First-principles data

fluorite-type PtGa2 (Fm-3m) (+0.8% biaxial strain in the (001) plane) was studied in DFT (r2SCAN) (remark: without LO-TO splitting), where its highest zone-center phonon frequency equals 173 cm⁻¹. Within DFT (LDA), NiAs-type zirconium monotelluride (remark: without LO-TO splitting) is found to have a highest zone-center phonon frequency of 207 cm⁻¹. Within SevenNet-l3i5 (machine-learned potential), As₂TaNb₃Ge₄Sb₂ (I4mm, no. 107) (remark: without LO-TO splitting) is found to have a highest zone-center phonon frequency of 299 cm⁻¹. Within DFT (LDA), CuAu-ordered In₀.₅Ga₀.₅Sb (remark: without LO-TO splitting) is found to have a highest zone-center phonon frequency of 209 cm⁻¹. B1 rubidium hydride (+1.5% biaxial strain in the (001) plane) was studied in DFT-PBEsol (remark: without LO-TO splitting), where its highest zone-center phonon frequency equals 461 cm⁻¹. Within DFT-PBEsol, a sheet of BiSbTe3 (+3% biaxial strain in its plane) (remark: without LO-TO splitting) is found to have a highest zone-center phonon frequency of 157 cm⁻¹. wurtzite ZnS (P63mc) was studied in DFT-PBEsol (remark: without LO-TO splitting), where its highest zone-center phonon frequency equals 336 cm⁻¹. When ZnS (F-43m) is measured, the highest zone-centre phonon is 277.5 cm⁻¹ (16 K, Raman scattering). Within MACE-MPA-0 (machine-learned potential), Gd₂GaAlO₆ (C2/m, no. 12) (remark: without LO-TO splitting) is found to have a highest zone-center phonon frequency of 673 cm⁻¹. Within DFT-PBEsol, alpha-PbO2-type titanium(IV) oxide (+1.6% uniaxial strain along [001], other dimensions held) (remark: without LO-TO splitting) is found to have a highest zone-center phonon frequency of 789 cm⁻¹. Experiment gives unstrained TiO2 (rutile, P42/mnm) a highest zone-centre phonon of 826 cm⁻¹ (Raman-active B2g mode). wurtzite CdTe (P63mc) was studied in DFT (LDA) (remark: without LO-TO splitting), where its highest zone-center phonon frequency equals 154 cm⁻¹. Experimentally, CdTe (F-43m) has a highest zone-centre phonon of 141 cm⁻¹ (Raman scattering). TiTaCo3Al3 (R-3m) was studied in MACE-MPA-0 (machine-learned potential) (remark: without LO-TO splitting), where its highest zone-center phonon frequency equals 395 cm⁻¹. Li2TaNbO6 (R-3) was studied in DFT-PBEsol (remark: without LO-TO splitting), where its highest zone-center phonon frequency equals 890 cm⁻¹. Within DFT-PBEsol, B2 TaRu (Pm-3m, no. 221) (remark: without LO-TO splitting) is found to have a highest zone-center phonon frequency of 145 cm⁻¹. Mg₃In₂GeO₈ (Cm, no. 8) was studied in SevenNet-0 (machine-learned potential) (remark: without LO-TO splitting), where its highest zone-center phonon frequency equals 729 cm⁻¹. Sr₂ZrPbO₆ (P4/mmm, no. 123) was studied in WC (remark: without LO-TO splitting), where its highest zone-center phonon frequency equals 784 cm⁻¹. Within PET-OMat-S (machine-learned potential), CuGaSSe (Cc) (+1.5% biaxial strain in the (001) plane) (remark: without LO-TO splitting) is found to have a highest zone-center phonon frequency of 313 cm⁻¹. Within rigid-ion Morse (force field), rutile tin(IV) oxide (P4₂/mnm, no. 136) (remark: without LO-TO splitting) is found to have a highest zone-center phonon frequency of 857 cm⁻¹. As measured, SnO2 (P42/mnm) has a highest zone-centre phonon of 777 cm⁻¹ (rutile, single crystal, B2g mode). ordered In₁.₅Al₀.₅O₃ (R3, no. 146) was studied in DFT (LDA) (remark: without LO-TO splitting), where its highest zone-center phonon frequency equals 646 cm⁻¹. Within MACE-MPA-0 (machine-learned potential), lithium niobite (LiNbO₂) (+1% biaxial strain in the (0001) plane, other dimensions held) (remark: without LO-TO splitting) is found to have a highest zone-center phonon frequency of 523 cm⁻¹. Within PBE+D4, rock-salt lithium chloride (Fm-3m, no. 225) (+2% biaxial strain in the (001) plane, other dimensions held) (remark: without LO-TO splitting) is found to have a highest zone-center phonon frequency of 201 cm⁻¹. As measured, LiCl (Fm-3m) has a highest zone-centre phonon of 201 cm⁻¹ (film, far-infrared transmission). Within MACE-MPA-0 (machine-learned potential), Pb₂CdSe₃ (P-3m1, no. 164) (remark: without LO-TO splitting) is found to have a highest zone-center phonon frequency of 163 cm⁻¹. ordered GaTe₀.₅Se₀.₅ (P-6m2, no. 187) was studied in PET-OMat-S+D3(BJ) (machine-learned potential) (remark: without LO-TO splitting), where its highest zone-center phonon frequency equals 287 cm⁻¹. Within DFT-PBEsol, BHfN₂Cl (I-4m2, no. 119) (remark: without LO-TO splitting) is found to have a highest zone-center phonon frequency of 1648 cm⁻¹. Th₂In (I4/mcm, no. 140) was studied in SevenNet-l3i5 (machine-learned potential) (remark: without LO-TO splitting), where its highest zone-center phonon frequency equals 166 cm⁻¹.